Calculated properties

rMS-RPBEl gives BaCa2Y in P4/mmm, tetragonal a near-Fermi-level density of states (DOS, window half-width ≈ 0.2 eV) of 1.361 states/eV per atom and an avg. Fermi velocity vF of 1.753 10⁵ m/s.
HSEsol gives TaW2Ti in Imm2, orthorhombic a volume of 16.1 Å3/atom.
HSE06 gives PdCu2 in P-3m1, trigonal a calculated VBM–CBM gap of 0.00 eV.
HSE06 gives ordered AgSn0.5Ge0.5Te2 in Fmm2, orthorhombic (remark: doubtful) a calculated smallest valence-to-conduction band gap at the same k-point of 0.584 eV.
LDA predicts that CaPdF6 in Fm-3m, cubic (biaxially strained by +3% in the (111) plane, cell otherwise fixed) has an energy relative to the unstrained structure of 12.21 meV atom⁻¹ and an average in-plane stress (σxx + σyy)/2 (tensile > 0) of 3.737 GPa.
PET-MAD-S 1.6 (machine-learned potential) predicts that ordered Mg0.8Zn0.2S0.4Se0.6 in Imm2, orthorhombic (under biaxial strain of -0.75% in the (001) plane) has an energy relative to the unstrained structure of 0.453 meV atom⁻¹ and an average in-plane stress (σxx + σyy)/2 (tensile > 0) of -0.416 GPa.
SevenNet-0 (machine-learned potential) gives ScHfNbO6 in P-31c a bulk modulus B0 of 152 GPa.
r2SCAN predicts that Sc3In2Ga in P4/mmm, tetragonal has a lattice parameter along the a axis of 3.166 angstrom, a c of 12.57 angstrom, a theoretical density of 5.721 g/cc, an average nearest-neighbour interatomic distance of 3.020 angstrom and an average distance from Ga to its 12 nearest neighbors of 2.998 angstrom.
PBEsol+SOC gives FrLi3S2 in P-3m1, trigonal a calculated VBM–CBM gap of 2.38 eV.
MACE-MPA-0 (machine-learned potential) gives Ni3RhAl6 in Amm2, orthorhombic a volume of 13.0 Å3/atom.
PBEsol gives ScPO4 in Cmmm a bulk modulus B0 of 227 GPa.
HSE06 predicts that HfMoC2 in P63/mmc, hexagonal has a near-Fermi-level density of states (DOS, window half-width ≈ 0.2 eV) of 0.022 states/eV per atom.
PET-OMat-S (machine-learned potential) gives VGe2 in I4/mmm (remark: without LO-TO splitting) an ω_max(Γ) of 225 cm^-1.
r2SCAN predicts that Mg4HgZnO6 in P-3m1, trigonal has an E_onset (α = 10 μm⁻¹) of 2.469 eV, a reflectance (589 nm) of 16.94 %, a refractive index n (λ = 589 nm) of 2.364, an extinction coefficient at 589 nm of 0.260, a refractive index n (λ = 193 nm) of 2.011 and an extinction coefficient at 193 nm of 0.522.
r2SCAN0 gives Ba2Sr3CaO6 in C2/m, monoclinic (remark: doubtful: it includes the strain energy of another functional's geometry) an enthalpy of mixing ΔH_mix from the P4/mmm end members SrCaO2 and BaSrO2 of 2.286 meV atom⁻¹.
PBEsol predicts that K2Pt3Se4 in Fmmm, orthorhombic (at the lattice parameters of Rb2Pt3Se4) has a calculated smallest valence-to-conduction band gap at the same k-point of 1.005 eV.
DD-RSH-CAM predicts that TiSnO4 in Cmmm (on the lattice of HfSnO4) has a calculated VBM–CBM gap of 3.96 eV.
PET-MAD-S 1.6 (machine-learned potential) predicts that Ba2HFI2 in P-4m2, tetragonal (uniaxial strain ∥ [110]: -0.8%) has a volume of 29.0 Å3/atom.
HSE06 gives YLuPBiO8 in I-4m2, tetragonal a calculated VBM–CBM gap of 2.96 eV.
PBEsol+DMFT predicts that MnP2 in P6/mmm, hexagonal (remark: not the ground state) has a largest lasting magnetic moment of any d shell in the paramagnetic regime of 3.565 μ_B and a largest instantaneous d-shell moment m_inst of 3.712 μ_B.
r2SCAN gives Ag2CuSiTe4 in I-42m, tetragonal (uniaxial strain ∥ [001]: +2%) (remark: without LO-TO splitting) an ω_max(Γ) of 320 cm^-1.
PET-OMat-S (machine-learned potential) predicts that ordered Sr0.75Ca0.25Cl2 in Pm-3m, cubic has a transverse wave speed cT in a polycrystalline solid of 2.103 km/s and a Debye temperature (elastic) of 230.8 K.
BLYP predicts that Li2PtO3 in C2/m, monoclinic (pressurized to 5 GPa) has a calculated smallest valence-to-conduction band gap at the same k-point of 2.108 eV. In the lab, Li2PtO3 (C2/m) at ambient pressure shows a band gap of 2.3 eV (UV-visible reflectance).
r2SCAN predicts that ordered Zn0.5Cd0.5GeAs2 in I-4, tetragonal has an E_f of -0.18 eV atom⁻¹.
r2SCAN predicts that RuPdP in F-43m has a λep of 0.201 and an electron MFP at room temperature of 18.52 nm.
r2SCAN+SOC gives SrCaAuZn in Amm2, orthorhombic an E_f of -0.54 eV atom⁻¹.
PBEsol predicts that Nb2W2CN3 in P3m1, trigonal has a volume of 10.4 Å3/atom.
rVV10 gives SnZr2S3Se3 in P3m1, trigonal an effective mass of electrons of 0.47 m0.
HSE06 gives ordered Hg0.25Cd0.75Se0.25Te0.75 in P3m1, trigonal a volume of 33.7 Å3/atom.
PBE0 predicts that SrCdO2 in R-3m, rhombohedral has a calculated smallest valence-to-conduction band gap at the same k-point of 4.229 eV.
LDA gives CaAgAs in P63mc, hexagonal a volume of 20.3 Å3/atom. Measurements on CaAgAs (P-62m) find a volume of 21.32 Å³/atom (diffraction).
r2SCAN predicts that LuAl in Pm-3m, cubic (uniaxial strain ∥ [001]: +0.8%) has a volume of 21.3 Å3/atom.